Task: estimate the PET-OMAD-S (machine-learned potential) result for IrRu in P-6m2.
Answer: elastic constant C44 164.0 GPa, Poisson's ratio (Hill average) 0.266, longitudinal speed of sound in a polycrystal 5.865 km/s, transverse speed of sound in a polycrystal 3.313 km/s and elastic Debye temperature 458.9 K

Task: estimate the DFT (PBEsol) result for rock-salt CaTe in Fm-3m (at 4 GPa).
Answer: lattice constant a 6.126 Å, density 4.845 g/cm³, mean distance to the nearest neighbour 3.063 Å, shortest distance from Ca to its first shell of neighbours 3.063 Å, longest distance from Ca to its first shell of neighbours 3.063 Å and change in volume -7.963 %
Measurements on CaTe (B1, Fm-3m) at ambient pressure find a density of 4.33 g/cm³. Measurements on CaTe (cubic, Fm-3m) at ambient pressure find a = 6.358 Å.

Task: estimate the DFT-LDA result for CsCl-type GaNi.
Answer: volume 11 Å³ per atom
Experimentally, it has a volume of 12.09 Å³/atom (diffraction).

Q: What does DFT (PBEsol) give for defect chalcopyrite Ga2ZnS4?
A: The bulk modulus is 48 GPa.